First-principles data

* InAlPAs (Pmm2, #25), ε_[001] = +1.5%, uniaxial: WC+SOC calculated band gap 0.90 eV
* RuZrWN₂ (R3m, #160): PBEsol calculated band gap 0.00 eV
* Ga₂Al₃B₃N₈ (P6̄m2, #187): HSE06+D3(BJ) calculated band gap 2.40 eV
* ScNi2Si3 (I4/mmm), +3% uniaxial strain along [100], other dimensions held: N12 calculated band gap 0.00 eV
* Cu3PSe4 (Pmn21), +2% uniaxial strain along [100]: GW (G₀W₀@r2SCAN) (remark: doubtful: the result may owe much to the strain of another method's geometry) calculated band gap 0.60 eV [experimental value: unstrained Cu3PSe4 (Pmn21): band gap = 1.35 eV (optical band gap)]
* CaZnAsI (R3̄m, #166), strained +5.4% in shear between [11̄00] and [0001]: r2SCANh calculated band gap 1.63 eV
* Pb₃SnHf₂O₉ (P4/mmm, #123), under 1.5 GPa: HSE06 calculated band gap 3.63 eV
* Cd₂SbPO₆ (Cmcm, #63): HSE06 calculated band gap 4.01 eV
* C₆I₆ (P2₁/c, #14): r2SCAN+D3(BJ)-ATM calculated band gap 1.29 eV
* Cr₃Cu (Cmmm, #65): MS-PBEl calculated band gap 0.00 eV
* CrTiBr₅ (Immm, #71): r2SCAN calculated band gap 0.00 eV
* CaPdAs (P6̄m2, #187): r2SCAN calculated band gap 0.00 eV